r2SCAN+rVV10 gives ZnSb2F12 (P-1) an elastic constant (C44) of 20.9 GPa, an elastic constant (C55) of 22.7 GPa, an elastic constant (C66) of 18.5 GPa, an elastic constant (C14) of -5.1 GPa, an elastic constant (C15) of -2.7 GPa and an elastic constant (C16) of 1.5 GPa.
r2SCAN gives Sr3Mn4Ge4 (I-43m) a states at the Fermi level per eV per atom of its element (Sr 4d) of 0.074, a states at the Fermi level per eV per atom of its element (Mn 3d) of 0.16, a states at the Fermi level per eV per atom of its element (Ge 4s) of 0.009 and a states at the Fermi level per eV per atom of its element (Ge 4p) of 0.16.
r2SCAN with spin–orbit coupling gives Ba2CdO2Te2Zn (P3m1) a valence spin splitting of 0.00 meV, a conduction spin splitting of 6 meV and a conduction spin splitting coefficient α of 0.36 eV Å.
r2SCAN gives B6BrCs3H12S4 (P63mc) a quadrupole coupling size (Br) of 3.47 MHz and a highest NQR line (Br) of 1.73 MHz.
r2SCAN predicts that AgCu2Zn6 (C2/m) has a width of hyperbolic range of 0.00 eV and a mean interband ε2 from 800 to 2500 nm of 39.
r2SCAN+U gives FeGaMn2O6 (P1) an electrons per atom (filled shells, Mn 3d) of 4.9, a band centre from the valence band top (filled shells, Mn 3d) of -4.22 eV, an electrons per atom (filled shells, Fe 3d) of 5.7, a band centre from the valence band top (filled shells, Fe 3d) of -6.69 eV, an electrons per atom (filled shells, Ga 4s) of 0.5 and a band centre from the valence band top (filled shells, Ga 4s) of -7.17 eV.
r2SCAN gives Cs3O8RbRu2 (P-3m1) a mean spins with what they induce (Ru) of 2 μB.
r2SCAN gives GaPd9Zr2 (P4/mmm) a states at the Fermi level per eV per atom of its element (Zr 4d) of 0.31, a states at the Fermi level per eV per atom of its element (Pd 4d) of 0.079, a states at the Fermi level per eV per atom of its element (Ga 4s) of 0.047 and a states at the Fermi level per eV per atom of its element (Ga 4p) of 0.19.
r2SCAN predicts that Ba2CuOP (P21/m) has a field gradient Vzz (O) of 3.19 ×10²¹ V/m², a field gradient's asymmetry (O) of 0.36, a quadrupole coupling size (O) of 1.97 MHz and a highest NQR line (O) of 0.578 MHz.
r2SCAN+U gives KMnPuCl6 (P-31c) a mean Bader charge (K) of 0.89 e, a mean Bader charge (Mn) of 1.47 e, a mean Bader charge (Pu) of 2.08 e and a mean Bader charge (Cl) of -0.74 e.
r2SCAN gives Ru5Y6Zn (Cmmm) a calculated band gap of 0.00 eV.
r2SCAN+rVV10 gives Cl6GaLiTh (P-31c) a hole mass (in the ab plane) of 1.1 m_e and a hole mass (along c) of 0.77 m_e.
r2SCAN+U predicts that Cr2O17Ti7 (P-1) has an electron effective mass of 2.20 electron masses.
r2SCAN predicts that Y4RuIr3 (P4/mmm) has a wavelength (dip in reflectance) of 460 nm and a reflectance (dip in reflectance) of 34 %.
r2SCAN with spin–orbit coupling predicts that Ca3CdCl8 (R-3m) has a valence spin splitting of 0.00 meV, a valence spin splitting coefficient α of 0.00 eV Å, a conduction spin splitting of 0.00 meV and a conduction spin splitting coefficient α of 0.00 eV Å.
r2SCAN predicts that CaAlB14 (Imma) has an interband ε2 (0.5 eV) of 4.2, an interband ε2 (0.75 eV) of 4.2, an interband ε2 (1 eV) of 8.3, an interband ε2 (1.25 eV) of 15, an interband ε2 (1.5 eV) of 4.1 and an interband ε2 (2 eV) of 2.2.
r2SCAN gives LaRuSn3 (Pm-3n) an elastic constant (C11) of 134 GPa, an elastic constant (C12) of 75.5 GPa and an elastic constant (C44) of 43.3 GPa.
r2SCAN predicts that Mo3RuV4 (Pmmm) has a bulk modulus of 247 GPa.
r2SCAN predicts that Bi7C12La21Mn8 (Fm-3m) (remark: metallic, and in good metals electrons carry most of the heat) has a bulk over shear modulus of 1.40, a longitudinal sound speed of 3.91 km/s, a transverse sound speed of 2.36 km/s, a mean sound speed of 2.61 km/s, a Debye temperature of 268 K and a minimum lattice thermal conductivity of 0.57 W/(m K).
r2SCAN predicts that AlF6Fr3 (Fm-3m) has a volume of 21.0 Å³ per atom.
r2SCAN predicts that Ti5Zn2Sn (I4/mmm) has an interband ε2 (0.5 eV) of 46, an interband ε2 (0.75 eV) of 47, an interband ε2 (1 eV) of 41, an interband ε2 (1.25 eV) of 28, an interband ε2 (1.5 eV) of 24 and an interband ε2 (2 eV) of 18.
r2SCAN predicts that Y2MgAu4Si3 (P-4m2) has a states at the Fermi level per eV per atom of its element (Y 4d) of 0.57, a states at the Fermi level per eV per atom of its element (Au 5d) of 0.075 and a states at the Fermi level per eV per atom of its element (Si 3p) of 0.27.
r2SCAN gives Ga4Y3 (Cmcm) a colour CIELAB (L*) of 73, a colour CIELAB (a*) of 1, a colour CIELAB (b*) of 0.00 and a colour CIELAB (C*) of 1.
r2SCAN predicts that Ag8Mg (I4/mmm) has a shear modulus of 29.1 GPa, a Young's modulus of 79.4 GPa, a Poisson ratio of 0.36, a density of 9.43 g/cm³, a hydrostatic bulk modulus of 96.6 GPa and a universal anisotropy index of 1.6.
r2SCAN predicts that N2SeSr4 (Cmcm) has an electron mass (along b) of 0.33 m_e, an electron mass (along c) of 0.34 m_e and an electron mass (along a) of 0.35 m_e.
r2SCAN gives Au8Sn3 (C2/m) a states at the Fermi level per eV per atom of its element (Au 5d) of 0.078, a states at the Fermi level per eV per atom of its element (Sn 5s) of 0.072 and a states at the Fermi level per eV per atom of its element (Sn 5p) of 0.39.
r2SCAN predicts that CrThN2 (P4/mmm) has a nearest neighbours (Cr–N) of 1.97 Å and a nearest neighbours (Th–N) of 2.60 Å.
r2SCAN+rVV10 predicts that Rb3U3ZrS8 (R-3m) has an electrons per atom (filled shells, Rb 4p) of 6.0, a band centre from the Fermi level (filled shells, Rb 4p) of -12.44 eV, an electrons per atom (filled shells, U 6d) of 2.2, an electrons per atom (filled shells, U 5f) of 3.0, a band centre from the Fermi level (filled shells, U 5f) of -0.94 eV and an electrons per atom (filled shells, Zr 4d) of 2.6.
r2SCAN+rVV10 gives Li2HfBr6 (P-31m) an electron density of states mass of 9.8 m_e, an effective density of conduction states at 300 K of 7.8e+20 per cm³, a distance to the next conduction band of 0.03 eV, a hole mass of 1.3 m_e, a hole density of states mass of 2.7 m_e and an effective density of valence states at 300 K of 1.1e+20 per cm³.
r2SCAN+rVV10 predicts that CaHPO3·H2O (P21/c) has a volume of 10.4 Å³ per atom. In the lab, it shows a volume of 10.77 Å³/atom (diffraction).
r2SCAN+U gives Bi2FeTiO6 (C2/c) a formation energy of -1.97 eV per atom.
r2SCAN+U predicts that Rb2CaCuF6 (P4/mmm) has a largest spin moment within a sphere of 0.83 μB.